Simulation summary

With PBE, we obtain for YLuSe2F2 (space group R-3m) ((0001) biaxial strain, ε = +1.6%) a reciprocal of the direction-averaged inverse hole effective mass of 0.429 mₑ, a total energy per atom referenced to zero strain of 4.799 meV per atom and an average in-plane stress (tensile positive) of 2.232 GPa. Calculations on strontium titanium oxide (SrTiO3) (space group Amm2) ((010) plane strained biaxially by +2%, remaining dimensions unchanged) with PBEsol yield a total energy per atom referenced to zero strain of 11.48 meV per atom and an average in-plane stress (tensile positive) of 7.248 GPa. With PBE, we obtain for Ru2Al3 (space group P63/mmc) a ΔHf of -0.18 eV/atom. Calculations on ordered Cd0.4Mg0.6S0.6Se0.4 (space group R3m) with PBEsol yield a reciprocal of the direction-averaged inverse hole effective mass of 0.520 mₑ. With PBE, we obtain for GaVC2 (space group P3m1) (-0.75% axial strain in the [0001] direction) a me* of 6.15 mₑ. With LDA, we obtain for Ge2SbAlTe5 (space group P3m1) a ΔHf of -0.17 eV/atom. With PBEsol, we obtain for Nb2WHfO8 (space group C2/m) (remark: doubtful: it includes the strain energy of another functional's geometry) a ΔHf of -2.69 eV/atom. With PBEsol, we obtain for NaPd3 (space group I4/mmm) a density of states within about 0.2 eV of the Fermi energy of 1.151 states/eV per atom and a Fermi velocity averaged over the Fermi surface of 2.150 10⁵ m/s. With SevenNet-l3i5 (machine-learned potential), we obtain for Ba2ZrSnO6 (space group P4/mmm) a c44 of 84.89 GPa, a Poisson's ratio (Voigt–Reuss–Hill average) of 0.249, a polycrystalline longitudinal sound velocity of 6.432 km s⁻¹, a speed of sound (shear waves, polycrystal) of 3.719 km s⁻¹ and a θD^el of 498.1 K. Experimentally, unstrained ZrTiO4 (alloy, Pbcn) has a band gap of 3.65 eV (diffuse reflectance at room temperature). Calculations on ZrTiO4 (space group Cmmm) (-2.4% biaxial strain in the (100) plane) with HSE06 yield a computed band-gap energy of 3.67 eV. With PBEsol, we obtain for RbCuTiN2 (space group P-4m2) (+1.5% axial strain in the [100] direction) a V/N of 16.5 A^3/atom. With PET-MAD-S 1.6 (machine-learned potential), we obtain for a freestanding sheet of GeBi2Te4 a mean 2D Young's modulus of 68.82 N/m. With LDA, we obtain for K3HI2 (space group P4/mmm) (fixed Rb3HI2 cell) a computed lowest direct bandgap of 3.313 eV. Calculations on Ti4ZnGeC2 (space group P-6m2) ((10-10) biaxial strain, ε = -1%) with PBE yield a density of states within about 0.2 eV of the Fermi energy of 0.496 states/eV per atom, a total energy per atom referenced to zero strain of 2.774 meV per atom and an average in-plane stress (tensile positive) of -3.008 GPa. With PBEsol, we obtain for CuPt-ordered InP0.5As0.5 (-0.5% axial strain in the [0001] direction) a unit cell dimension a of 4.235 Å, a lattice parameter c of 20.64 Å, a theoretical density of 5.213 g cm⁻³, an average nearest-neighbor distance ⟨dNN⟩ of 2.567 Å, a minimum distance from P to its nearest neighbors of 2.543 Å and a maximum first-shell bond length around phosphorus of 2.572 Å. Calculations on Hf3ZrMo8 (space group R3m) with PET-OMAD-S (machine-learned potential) yield an incompressibility of 181 GPa. With r2SCAN+rVV10, we obtain for Cu3GeO4 (space group C2/m) a density of states within about 0.4 eV of the Fermi energy of 0.381 states/eV per atom. With PBEsol, we obtain for ordered W0.375Mo0.625N (space group P3m1) a ΔHf of -0.56 eV/atom. Experimentally, unstrained SiC (3-layer polytype, F-43m) has a highest zone-centre phonon of 795 cm⁻¹ (Raman). Calculations on 4H-carborundum ((0001) plane strained biaxially by +1.5%, remaining dimensions unchanged) with PET-OMat-S (machine-learned potential) (remark: without LO-TO splitting) yield a highest phonon wavenumber at q = 0 (without LO–TO splitting) of 878 cm⁻¹. Calculations on CsNaSeO4 (space group P-3m1) with AM05 yield a me* of 0.57 mₑ. Calculations on ordered In0.75Ga0.25P0.75Sb0.25 (space group Pmm2) (+2.25% [001]/[100] shear strain) with PBEsol yield an average nearest-neighbor distance ⟨dNN⟩ of 2.499 Å, a minimum distance from Sb to its nearest neighbors of 2.739 Å and a maximum first-shell bond length around antimony of 2.760 Å. Measurements on unstrained BaTiO3 (Pm-3m) find a band gap of 3.41 eV (thermal gap from high-temperature equilibrium conductivity (above 600 C), conductivity minimum vs PO2). Calculations on cubic barium titanium oxide ((111) biaxial strain, ε = -1%) with GW (G₀W₀@PBEsol) yield a computed lowest direct bandgap of 3.231 eV. Calculations on VZrS2Se2 (space group P3m1) (fixed HfZrS2Se2 cell) with LDA yield a magnetic moment per atom of 0.17 μ_B/atom. With r²SCAN, we obtain for ordered NiP0.5As0.5 (space group C2/m) ((100) biaxial strain, ε = +0.8%) a computed band-gap energy of 0.00 eV. Calculations on TiIrGe2 (space group Pmn21) (on the lattice of TiNiGe2) with LDA yield a density of states within about 0.2 eV of the Fermi energy of 0.519 states/eV per atom. Experimentally, CsBr (Pm-3m) has a band gap of 7.5 eV (mean value). Calculations on B2 caesium bromide with GW (G₀W₀@PBE) yield a computed lowest direct bandgap of 6.497 eV. Calculations on YAg2ScH8 (space group I-4) with LDA yield a reciprocal of the direction-averaged inverse hole effective mass of 0.354 mₑ. With PBEsol, we obtain for Ti4Y2O9 (space group R3) a theoretical density of 5.262 g cm⁻³, an average nearest-neighbor distance ⟨dNN⟩ of 2.009 Å, a unit cell dimension a of 5.820 Å, a lattice parameter c of 16.57 Å and a first-shell ⟨d⟩ at the Ti site of 2.140 Å. Calculations on Ga2AlPAs2 (space group Cm) ((001) plane strained biaxially by +2%, remaining dimensions unchanged) with PET-OMAD-S (machine-learned potential) yield a total energy per atom referenced to zero strain of 8.444 meV per atom and an average in-plane stress (tensile positive) of 2.985 GPa. Calculations on HfVSiGe (space group Pmm2) with PBE yield a density of states within about 0.2 eV of the Fermi energy of 0.643 states/eV per atom. Experimentally, unstrained CaBr2 (Pnnm) has a density of 3.353 g/cm³ (given as specific gravity). Calculations on rutile-type calcium dibromide (-1% axial strain in the [110] direction) with PBEsol yield a unit cell dimension a of 6.701 Å, a lattice parameter c of 4.355 Å, a theoretical density of 3.395 g cm⁻³, an average nearest-neighbor distance ⟨dNN⟩ of 2.865 Å, a minimum distance from Ca to its nearest neighbors of 2.859 Å and a maximum first-shell bond length around calcium of 2.880 Å. Calculations on SnSi5Ge6 (space group P-4m2) (+1.12% shear strain between [110] and [001]) with PBEsol (remark: doubtful: the gap is so narrow that the bands may be inverted) yield a me* of 0.27 mₑ.